DFT results

| formula | symmetry | system | theory | remark | calculated direct band gap [eV] | observed |
|---|---|---|---|---|---|---|
| Na2Ti2As2O | No. 139 | - | RPBE | - | 0.20 | - |
| CsIO3 | R3m | on the r2SCAN structure | PBE0 | - | 5.03 | band gap 4.2 eV (powder) |
| VMoO5 | No. 85 | - | r²SCANh | - | 2.59 | band gap 1.6 eV (photoacoustic spectroscopy) |
| niningerite (MgS) | - | - | optB86b-vdW | - | 3.78 | - |
| double perovskite Ba2MgWO6 | No. 225 | - | HSE06 | - | 4.46 | - |
| Ba2B6O9(OH)4 | No. 4 | - | revPBE+D3 | - | 5.68 | - |
| CsErZnTe3 | No. 63 | - | PBE | 4f levels left out | 1.39 | band gap 2.12 eV (orthorhombic, approximate) |
| CdI2-type MnI2 | - | on the r2SCAN+U+rVV10 structure | PBE0 | - | 4.24 | MnI2 (P-3m1): band gap 4.4 eV (film, 1 layer, scanning tunnelling microscopy and spectroscopy) |
| K3Ta2AsS11 | Cc | - | r²SCANh | - | 2.83 | optical gap 2.21 eV (powder, electronic absorption spectroscopy) |
| CaZn2P2 | No. 164 | on the r2SCAN structure | r²SCAN0 | - | 2.81 | - |
| bismuthinite (Bi2S3) | Pnma | - | revPBE+D3 | - | 1.23 | Bi2S3 (Pnma): smallest direct gap 1.7 eV (electrodeposited film) |
| Na3VB6O13 | P212121 | on the r2SCAN structure | HSE06 | it relaxed far from the starting structure | 5.17 | - |
| Sn2P2S6 | No. 7 | - | OFR2 | - | 2.06 | - |
| CaTaO2N | Pmc21 | on the r2SCAN structure | QSGW with the vertex | - | 3.36 | CaTaO2N (Pnma): optical gap 2.4 eV (powder, diffuse reflectance onset) |
| Cs2AgBiCl6 double perovskite | - | on the r2SCAN+rVV10 structure | HSE06 | - | 3.83 | - |
| olivine-type Cd2GeO4 | Pnma | - | HSE06+D3 | - | 2.90 | - |